Calculated properties

compound  symmetry  system  method  remark  result  observed
Al3PAs2  Imm2, #44  -  r²SCAN+D3(BJ)  doubtful  CBM effective mass 0.32 m0  -
stannite Cu2CdGeSe4  I-42m  -3.6% biaxial strain in the (001) plane  GGA-PBEsol  -  energy relative to the unstrained structure 13.88 meV/atom  -
VTiO4  P21/c, #14  +1.5% biaxial strain in (001), no Poisson relaxation  r²SCAN  -  max. atomic spin moment ms 0.995 μB  -
AlGa3Sb2As2  Cm, #8  -  GGA-PBE  -  compression modulus 51 GPa  -
VNbTa2C3  R3m, #160  pressure: 5 GPa  GGA-PBEsol  -  average DOS within approximately ±0.2 eV of the Fermi level 0.431 states/eV per atom  -
GaAl4BN6  P3m1  -  LDA  -  calculated direct band gap 3.466 eV  -
bismuthyl fluoride (BiOF)  R-3m, #166  (0001)-plane biaxial strain: -2.4%  GGA-PBEsol  -  low-frequency dielectric constant 27.7  -
CsCl-type OsTi  -  -  GGA-PBE  -  average DOS within approximately ±0.2 eV of the Fermi level 0.192 states/eV per atom; Fermi velocity averaged over the Fermi surface 7.416 10⁵ m/s; intraband plasma frequency ωp (isotropic average) 4.371 eV; orientation-averaged ρλ product 19.82 10⁻¹⁶ Ω m²  -
CdHg6Li  P4/mmm, #123  same cell size and shape as LiAu6Cd  GGA-PBE  -  average DOS within approximately ±0.2 eV of the Fermi level 0.249 states/eV per atom  -
Al8As7Sb  Pm, #6  -  GGA-PBEsol  -  formation energy -0.38 eV per atom  -
SiGe  P63mc, #186  -  GGA-PBE  -  unit-cell parameter a 3.950 Å; lattice parameter c 19.59 Å; volumetric mass density 3.789 g cm⁻³; mean nearest-neighbour (NN) spacing 2.422 Å; shortest Ge–neighbor distance in the first coordination shell 2.425 Å; longest Ge–neighbour distance in the first coordination sphere 2.449 Å  -
Al2GaP2Sb  P3m1, #156  -  HSE03  -  calculated electronic band gap 0.60 eV  -
Mo2S3Se  P3m1, #156  -1% [1-100] uniaxial strain  MACE-MPA-0+D3(BJ) (machine-learned potential)  -  energy relative to the unstrained structure 1.483 meV/atom; σ_uniaxial (tensile > 0) -2.593 GPa  -
SrCo4Pb2  Fmmm  -  GGA-PBE  -  formation energy 0.16 eV per atom  -
Zn3Mg4O7  R3m, #160  pressure: 8 GPa  mBJ  -  hole eff. mass (directional harmonic avg.) 1.579 m0  -
CdMg4O5  Immm, #71  -  GGA-PBEsol  -  low-frequency dielectric constant 15.4  -
Pb2HgH6  I4/mmm  -  r²SCAN  -  volume per atom 12.6 A^3/atom  -
SiGe3O8  C2  -  r²SCAN  -  calculated direct band gap 4.453 eV  -
PbAu2Na2Ge  Cm, #8  (001)-plane biaxial strain: +3%  GGA-PBE  -  volume per atom 24.4 A^3/atom  -
Ba2Si3Ge  Imm2, #44  +1.5% [010] uniaxial strain  GGA-PBEsol  -  unit-cell parameter a 4.529 Å; cell length b 4.786 Å; lattice parameter c 14.18 Å; volumetric mass density 4.664 g cm⁻³; mean nearest-neighbour (NN) spacing 2.677 Å; shortest Si–neighbor distance in the first coordination shell 2.334 Å  -
FeMnP2O6  -  two-dimensional crystal  optB86b-vdW  doubtful: the smearing may have much effect on the result  average DOS within approximately ±0.2 eV of the Fermi level 0.582 states/eV per atom; spin polarization P close to the Fermi level -68.25 %; max. atomic spin moment ms 4.450 μB  -
AlGa2In3As6  C222, #21  -  PET-OMAD-S (machine-learned potential)  -  θD from elastic constants 266.2 K  -
GeSi2N4  Pm, #6  (100)-plane biaxial strain: +0.75%  GGA-PBEsol  -  calculated electronic band gap 3.31 eV  -
PbFe2SnO6  R3  -  WC  -  total magnetic moment per atom 0.00 μB per atom  -
IrCo2Pt  C2/m  -1% biaxial strain in the (001) plane  GGA-PBEsol  -  unit-cell parameter a 8.459 Å; cell length b 2.620 Å; lattice parameter c 4.630 Å; volumetric mass density 16.60 g cm⁻³; mean nearest-neighbour (NN) spacing 2.568 Å; shortest Pt–neighbor distance in the first coordination shell 2.601 Å  -
ZnCd4S3Se2  R3m, #160  (0001)-plane biaxial strain: +1.6%  r²SCAN  -  hole eff. mass (directional harmonic avg.) 0.356 m0; energy relative to the unstrained structure 3.435 meV/atom; average in-plane normal stress (+ tensile, − compressive) 1.476 GPa  -
3R-gallium monoselenide  -  -  PBE0@PBE  doubtful: the step to a band edge, which was taken from another method's bands, may not hold here  calculated electronic band gap 1.95 eV  band gap = 2.1 eV (Photoluminescence)
4H-Si  P63/mmc  -  GFN1-xTB (tight binding)  -  elastic constant C44 37.79 GPa; Voigt-Reuss-Hill Poisson ratio ν_VRH 0.270; Vickers hardness predicted by an empirical model 6.853 GPa; polycrystalline P-wave velocity 8.241 km s⁻¹; transverse elastic wave velocity in the polycrystal 4.627 km s⁻¹; θD from elastic constants 547.1 K  Si (Fd-3m): Poisson's ratio = 0.23 (polycrystal), longitudinal speed of sound = 8429 m/s, transverse speed of sound = 5.39 km/s (single crystal); Si (cubic, Fd-3m): Knoop hardness = 1150 kgf/mm² (298 K); Si (diamond, Fd-3m): Debye temperature = 645 K (300 K)
TaNb3VN5  Cm  -3.6% biaxial strain in the (001) plane  GGA-PBEsol  -  calculated electronic band gap 0.00 eV  -
Ag3Co3Fe2  P4mm, #99  uniaxial [001] strain of +1.5%, laterally clamped  GGA-PBEsol  -  average DOS within approximately ±0.2 eV of the Fermi level 0.794 states/eV per atom; max. atomic spin moment ms 2.843 μB  -
GaAuMn6C2  P4/mmm, #123  (100)-plane biaxial strain: +1%  GGA-PBE  -  total magnetic moment per atom 1.45 μB per atom  -
Ni4Pt4CoFe3  Pmm2, #25  +2% [100] uniaxial strain  PET-OMat-S (machine-learned potential)  -  energy relative to the unstrained structure 2.490 meV/atom; σ_uniaxial (tensile > 0) 3.108 GPa  -